Computed values

With mBEEF, we obtain for MgZn4O5 [R-3m] an average electron effective mass of 0.25 m₀.

Calculations on BaTiO3 [Amm2] (+3.38% shear strain between [100] and [001]) with HSE06 yield a theoretical E_g of 3.90 eV. In the lab, unstrained BaTiO3 (tetragonal perovskite) shows a band gap of 3.2 eV (approximate value).

With r2SCAN, we obtain for MgTaGe (magnesium tantalum germanide) [P4/nmm] an a-axis length of 3.986 angstrom, a cell parameter along the c axis of 7.008 angstrom, a calculated density of 8.286 g/cm^3 and an average nearest-neighbor distance ⟨d_NN⟩ of 2.734 angstrom.

Calculations on intermetallic K3RbAg2Bi2 [Pm] with PBEsol yield a lowest ω_opt(Γ) (< 0 if imaginary) of 38.89 cm-1.

With EAM (force field), we obtain for intermetallic Zr3PdAu5Al3 [Imm2] a V/N of 19.1 Å³ per atom.

Calculations on orthorhombic RuB2 ((100) plane strained biaxially by -0.5%) with PBEsol yield a V/N of 8.8 Å³ per atom. In the lab, unstrained RuB2 (Pmmn) shows a volume of 8.97 Å³/atom (diffraction).

With HSE12s, we obtain for InGaNBi [P3m1] (remark: doubtful) a mean carrier speed at the Fermi energy of 10.28 10⁵ m/s.

Calculations on HfCs2Br5I [I4mm] (uniaxial strain ε = +2% along [110]) with mTASK yield a theoretical E_g of 4.03 eV.

With PBEsol+D3(BJ), we obtain for Na2AgCl3 [Immm] (+2% biaxial strain in the (001) plane, other dimensions held) (remark: without LO-TO splitting) a highest Γ-point phonon frequency of 206 cm-1.

With r2SCAN, we obtain for LuSc3S4F4 [I4mm] (+0.75% biaxial strain in the (110) plane) an a-axis length of 5.064 angstrom, a cell parameter along the c axis of 13.36 angstrom, a calculated density of 4.983 g/cm^3, an average nearest-neighbor distance ⟨d_NN⟩ of 2.439 angstrom, a distance from scandium to the closest atom in its first coordination shell of 2.308 angstrom and a d_max from Sc to its first coordination shell of 2.368 angstrom.

Calculations on Mg2SeTe [I-42d] (external pressure of 1.5 GPa) with vdW-DF yield a V/N of 30.7 Å³ per atom.

Calculations on intermetallic Nb6V [C2/m] with PBEsol yield a lowest ω_opt(Γ) (< 0 if imaginary) of 93.22 cm-1.

With mBEEF, we obtain for intermetallic TiTa4 [R-3m] ((0001) plane strained biaxially by -3.6%) a V/N of 16.6 Å³ per atom.

Calculations on Sb2Ga2PAs3 [Pmm2] with MS-B86bl yield an E_f of 0.14 eV/atom.

With rVV10, we obtain for Mg2AsP3 [C2] an average electron effective mass of 0.17 m₀.

With r2SCAN, we obtain for gupeiite (Fe3Si) (uniaxial strain ε = -3.6% along [110]) a total magnetic moment per atom of 1.70 μ_B/atom. Experimentally, unstrained Fe3Si (D0_3 (AlFe3 type), Fm-3m) has a saturation moment per atom of 1.21 μB (6.5 K).

Calculations on full-Heusler AuBa2Sb with HSE06 yield an E_f of -1.04 eV/atom.

Calculations on 4H-SiC [P63mc] (at 5 GPa) with PET-OMAD-S (machine-learned potential) yield an incompressibility of 233 GPa. Experimentally, SiC (4H, P63mc) at ambient pressure has a bulk modulus of 220 GPa (300 K, adiabatic, from measured elastic constants).

With LDA, we obtain for LiScC (lithium scandium carbide) [F-43m] (uniaxial strain ε = +2% along [111]) a V/N of 11.9 Å³ per atom.

With GFN1-xTB (tight binding), we obtain for Ge2SiC [P-4m2] (external pressure of 12 GPa) a V/N of 16.3 Å³ per atom.

Calculations on intermetallic Ti2HfBi [P4/mmm] with LDA yield a V/N of 18.8 Å³ per atom.

Calculations on Zr2GaP (zirconium gallium phosphide) [Cmcm] with BEEF-vdW yield a DOS near E_F (about ±0.2 eV) of 0.434 states/eV per atom.

With r2SCAN, we obtain for MgZn3Se4 [P-43m] (remark: without LO-TO splitting) a highest Γ-point phonon frequency of 301 cm-1.

Calculations on intermetallic Cr2FeCoAl8 [I4/mmm] with PET-OMat-S (machine-learned potential) (remark: not the ground state) yield an elastic stiffness coefficient c44 of 130.5 GPa, a Poisson's ratio (Hill) of 0.271, a longitudinal wave velocity of the polycrystalline aggregate of 7.084 km s⁻¹, a transverse sound velocity v_t of the polycrystalline aggregate of 3.974 km s⁻¹ and a θ_D^el of 552.0 K.

With LDA, we obtain for intermetallic PtAg2CuAl4 [P3m1] an E_f of -0.36 eV/atom.

With vdW-DF-C09, we obtain for intermetallic AgInSn [Ima2] a lowest ω_opt(Γ) (< 0 if imaginary) of 41.86 cm-1.

With PBEsol, we obtain for AuInSb2 (gold indium antimonide) [P4/mmm] a DOS near E_F (about ±0.2 eV) of 0.503 states/eV per atom, an elastic stiffness coefficient c11 of 43.41 GPa, an elastic stiffness coefficient c12 of 63.44 GPa, an elastic stiffness coefficient c13 of 42.84 GPa, an elastic stiffness coefficient c33 of 48.52 GPa and an elastic stiffness coefficient c44 of 6.73 GPa.

With PBEsol, we obtain for intermetallic Ag2CuAl [P2/m] an incompressibility of 127 GPa.

Calculations on intermetallic Ni5Al [Cmmm] with AM05 yield a total magnetic moment per atom of 0.21 μ_B/atom.

With LDA, we obtain for Al6PAs4Sb [P3m1] a theoretical min. direct gap of 0.604 eV.

With r2SCAN, we obtain for YGaF6 (yttrium gallium fluoride) [Fm-3m] ((001) plane strained biaxially by +2%) a strain energy per atom of 10.27 meV/atom and an average in-plane stress (σ_xx + σ_yy)/2 (tensile > 0) of 4.689 GPa.

Calculations on ZnS [P3m1] (+2% biaxial strain in the (10-10) plane) with Stillinger-Weber (force field) yield a lowest ω_opt(Γ) (< 0 if imaginary) of 23.43 cm-1.